When Cr3Ir (Pm-3n) is measured, a = 4.685 Å (A15). According to vdW-DF3-opt2, Cr3Ir (Pm-3n) has a lattice constant a of 4.628 Å.
At the HSE06+D3 level, tetragonal cesium superoxide (remark: in its own antiferromagnetic order) shows a magnetic moment of 0.00 μB per atom.
At the BEEF-vdW level, defect chalcopyrite zinc thiogallate shows a volume of 21.9 Å³ per atom.
According to rVV10, spinel ZFO (remark: the same as without the splitting, since it is a metal in rVV10) has a highest phonon at Γ with LO-TO splitting of 670 cm⁻¹.
At the PBE+U level, FeCr2O4 (Fd-3m) shows a spin moment of Fe of 3.30 μB and a spin moment of Cr of 2.48 μB.
Experimentally, KH (Fm-3m) has a volume of 23.15 Å³/atom (diffraction). According to r2SCAN, KH (Fm-3m) has a volume of 22.6 Å³ per atom.
In the lab, HgCr2Se4 (Fd-3m) shows an ordered moment of 3 μB (for Cr, 2 K, saturation magnetization per Cr ion). According to RPBE, spinel mercury chromium selenide has a spin moment of Cr of 2.92 μB.
Experiment gives SrWO4 (I41/a) a highest zone-centre phonon of 921 cm⁻¹ (room-temperature Raman scattering). At the optB86b-vdW level, scheelite strontium tungstate (I4_1/a) (remark: without LO-TO splitting) shows a highest zone-center phonon of 910 cm⁻¹.
At the vdW-DF-cx level, Re4Si7 (Cm) shows a lattice constant a of 23.154 Å, a lattice constant b of 3.143 Å, a lattice constant c of 8.307 Å and a cell angle β of 92.74 degrees.
In experiments on NaFeO2 (R-3m), the saturation moment per atom is 1.25 μB (in a saturating field, pulsed-field magnetization to 25 T). At the MS2 level, NaFeO2 (sodium ferrite) (Pna2_1) (remark: in its own antiferromagnetic order) shows a magnetic moment of 0.00 μB per atom.
When PbSe (Fm-3m) is measured, the zone-centre TO phonon is 44 cm⁻¹ (NaCl type, 77 K). At the LDA level, clausthalite (lead(II) selenide) (remark: without LO-TO splitting) shows a highest zone-center phonon of 56 cm⁻¹.
As measured, ZnGeP2 (I-42d) has a highest zone-centre phonon of 399 cm⁻¹ (optical phonon spectroscopy). According to AM05, chalcopyrite-type ZGP (remark: without LO-TO splitting) has a highest zone-center phonon of 385 cm⁻¹.
As measured, As (R-3m) has a Young's modulus of 75.8 GPa, a C11 of 130 GPa (trigonal, single crystal, 298 K), a C12 of 30.3 GPa (trigonal, single crystal, 298 K) and a C13 of 62.3 GPa (α-As). At the rev-vdW-DF2 level, gray As (R-3m) shows an isotropic shear modulus of 31.2 GPa, an isotropic Young's modulus of 76.4 GPa, an isotropic Poisson's ratio of 0.225, an elastic constant C11 of 130 GPa, an elastic constant C12 of 41.8 GPa and an elastic constant C13 of 28.7 GPa.
As measured, InKSe2 (C2/c) has a volume of 31.17 Å³/atom (diffraction). At the LDA level, InKSe2 (C2/c) shows a volume of 29.8 Å³ per atom.
According to SCAN, LuMnO3 (P63cm) has an isotropic shear modulus of 83.3 GPa, an isotropic Young's modulus of 218 GPa, an isotropic Poisson's ratio of 0.306, an elastic constant C11 of 253 GPa, an elastic constant C12 of 131 GPa and an elastic constant C13 of 144 GPa.
Experiment gives CaMgSi2O6 (C2/c) a static permittivity of 10 (diopside). At the HSE06+D3 level, diopside (calcium magnesium metasilicate) shows a static dielectric constant of 7.8.